Calculated properties

Task: estimate the HSE06 result for α-Co (No. 194) (+2% uniaxial deformation along [1-100]) (remark: doubtful: it relaxed to a cell whose proportions differ from the given one's by over 8%).
Answer: total magnetic moment per atom 2.1 μB per atom
In the lab, unstrained Co (P63/mmc) shows a saturation moment per atom of 1.715 μB (single crystal, Magnetic balance from -183 degC up).

Q: What does HSE06 give for SrSnF6 (strontium tin fluoride) (No. 148)?
A: The computed smallest direct gap is 8.095 eV, the G_Hill is 18.87 GPa, the Hill Young's modulus E_H is 49.70 GPa, the single-crystal elastic constant C11 is 71.08 GPa, the single-crystal elastic constant C12 is 22.97 GPa and the single-crystal elastic constant C13 is 40.98 GPa.

Q: What does PBEsol give for In3Ga2AlAs6 (indium gallium aluminum arsenide) (No. 25)?
A: The min. optical phonon freq. at Γ (imag. as negative) is 40.65 cm⁻¹, the Tr(κ_L)/3 at 300 K is 12.82 W/(m·K) and the direction-averaged lattice contribution to the thermal conductivity at 300 K with every element isotopically pure is 12.86 W/(m·K).

Q: What does EAM (force field) give for the Co-Ni-Ag compound CoNiAg4 (No. 123)?
A: The volume is 15 Å3/atom.